Computed values

defect chalcopyrite HgIn2Te4 (I-4), on the r2SCAN+rVV10 structure; G₀W₀@r2SCAN, plus r2SCAN's shift by spin-orbit coupling; calculated band gap: 1.18 eV [experimental value: band gap 0.86 eV (defect chalcopyrite, 298 K, structure assignment uncertain)]
ZrGeTe4 (Cmc21), on the r2SCAN+rVV10 structure; HLE17; calculated band gap: 0.61 eV [experimental value: optical gap 0.5 eV (roughly, an indirect gap, at room temperature, from a Tauc plot, on bulk flakes)]
CaTaO2N (Pmc21); HSE06 hybrid DFT; calculated band gap: 2.75 eV [experimental value: CaTaO2N (alloy, Pnma): band gap 2.48 eV (diffuse reflectance)]
Cs2AgVS4 (Fddd); revTPSS; calculated band gap: 1.53 eV
Co3O4 (Fd-3m); B3LYP; calculated band gap: 3.57 eV
GdScS3 (Pnma), on the r2SCAN structure; HISS; calculated band gap: 3.25 eV [experimental value: band gap 2.1 eV (optical band gap)]
LiMnPO4 (Pnma); PBE0; calculated band gap: 6.11 eV
vacancy-ordered double perovskite Cs2TeBr6, based on the r²SCAN-rVV10 crystal structure; LAK; calculated band gap: 2.15 eV [experimental value: optical gap 2.2 eV (optical)]
Cs2CuCl4 (Pnma); HSE06 hybrid DFT; calculated band gap: 2.70 eV
chalcopyrite ZnSnAs2; vdW-DF-cx; calculated band gap: 0.00 eV [experimental value: band gap 0.73 eV]
TaCl4 (C2/m); r2SCANh; calculated band gap: 2.12 eV
kesterite Cu2ZnGeSe4, using the r²SCAN-relaxed structure; DD-r2SCANH with spin-orbit coupling; calculated band gap: 0.77 eV [experimental value: band gap 1.38 eV (powder, diffuse reflectance)]
RbAuI3 (C2/m), based on the r²SCAN-rVV10 crystal structure; G₀W₀@r2SCAN, plus r2SCAN's shift by spin-orbit coupling; calculated band gap: 0.96 eV [experimental value: band gap 1.11 eV (distorted double perovskite, monoclinic, powder absorption spectroscopy)]
PdSe (P42/mbc); HSEsol; calculated band gap: 0.94 eV [experimental value: PdSe (B34, P42/m): band gap 0.2 eV (polycrystal, thermal gap, n-type)]
AlCl3 (C2/m); r2SCAN+rVV10; calculated band gap: 5.77 eV
Na3WO4Cl (P4/nmm), using the r²SCAN-relaxed structure; evGW0; calculated band gap: 8.09 eV